Task: estimate the non-SCC DFTB (tight binding) result for SiC2 in P-3m1 (+1% biaxial strain in the (0001) plane, other dimensions held) (remark: without LO-TO splitting).
Answer: highest optical phonon frequency at Γ 1146 cm-1

Task: estimate the PET-OMAD-S (machine-learned potential) result for TaHfC2 in #123 (at a pressure of 10 GPa) (remark: without LO-TO splitting).
Answer: highest optical phonon frequency at Γ 670 cm-1

Task: estimate the PET-OMAD-S (machine-learned potential) result for Na2HCl in #127 (remark: without LO-TO splitting).
Answer: highest optical phonon frequency at Γ 790 cm-1

Task: estimate the DFT-PBE result for baddeleyite-type HfO2 (remark: without LO-TO splitting).
Answer: highest optical phonon frequency at Γ 751 cm-1
When it is measured, the highest zone-centre phonon is 773 cm⁻¹ (Raman scattering).

Task: estimate the Stillinger-Weber (force field) result for wurtzite ZnS ((0001) plane strained biaxially by +2%, remaining dimensions unchanged) (remark: without LO-TO splitting).
Answer: highest optical phonon frequency at Γ 457 cm-1
In the lab, unstrained ZnS (F-43m) shows a highest zone-centre phonon of 277 cm⁻¹ (Raman scattering at room temperature).

Q: What does vdW-DF-cx give for CuPbO2 in P4mm (remark: doubtful: it relaxed to a cell whose proportions differ from the given one's by over 8%; without LO-TO splitting)?
A: The highest optical phonon frequency at Γ is 496 cm-1.

Task: estimate the PET-OMat-S (machine-learned potential) result for VNb5N6 in P-6m2 (remark: without LO-TO splitting).
Answer: highest optical phonon frequency at Γ 650 cm-1

Task: estimate the SevenNet-0 (machine-learned potential) result for TiAl2SrO6 in #121 (remark: without LO-TO splitting).
Answer: highest optical phonon frequency at Γ 807 cm-1